Calculated properties

Crystal	Space group	Case	experiment	Theory	Remark	Result
TiWGe	P-62m, #189	-	-	PBE	doubtful: it includes the strain energy of another functional's geometry	energy of formation -0.2 eV per atom
Bi3SbTe6	Cm, #8	P_Te defect (site 3 of 6), 1 of 18 replaced	-	PBE+D3(BJ)	-	lattice constant a 7.493 Å; lattice constant b 4.307 Å; lattice constant c 20.24 Å; mean distance from the doped site to its 3 nearest neighbours 2.739 Å; change in volume per atom -2.173 %
alpha-titanium	P63/mmc, #194	-	volume = 17.64 Å³/atom (diffraction)	LDA	-	volume 16 Å³ per atom
AuCu3-type YIn3	Pm-3m, #221	(111)-oriented surface, 7.9 Å thick film	-	PBEsol	doubtful	density of states within about 0.2 eV of the Fermi level 0.612 states/eV per atom